First-principles data

| Crystal | Symmetry | Case | Theory | Remark | Volume per atom [Å³ per atom] | experiment |
|---|---|---|---|---|---|---|
| trigonal tellurium | No. 154 | under uniaxial strain of +1.6% in the [112̄0] direction | r²SCAN+D3(BJ)-ATM | - | 35.0 | unstrained Te (P3121): volume = 33.99 Å³/atom (diffraction) |
| LiLaNb₂O₇ | No. 119 | - | SevenNet-l3i5 (machine-learned potential) | - | 14.1 | - |
| ordered NiGe₀.₂₅Si₀.₇₅ | No. 146 | +1.5% equibiaxial strain in (101̄0) | PBE | - | 12.2 | - |
| HfSnC₂ | No. 8 | - | PBE | - | 16.2 | - |
| CoPt₂NiAl₄ | No. 107 | -1% equibiaxial strain in (001) | PBEsol | - | 13.0 | - |
| In5PSb4 | R3m | - | PBE | - | 34.4 | - |
| Ba₃HfZr₂O₉ | No. 123 | - | PBEsol | - | 14.5 | - |
| sphalerite-type cadmium telluride | - | - | WC | - | 34.4 | volume = 34.01 Å³/atom (diffraction) |
| Heusler MnCo2Sb | Fm-3m | - | r²SCAN | - | 13.3 | - |
| manganese sulfide (MnS) | No. 194 | - | PET-OMat-S (machine-learned potential) | not the ground state; doubtful: it relaxed to a cell whose proportions differ from the given one's by over 8% | 15.1 | MnS (F-43m): volume = 21.95 Å³/atom (diffraction) |
| ordered Ge₀.₃₇₅Si₀.₆₂₅ | No. 156 | - | PBEsol | - | 21.1 | - |
| wurtzite Si₀.₅Ge₀.₅ | - | - | r²SCAN | - | 21.4 | - |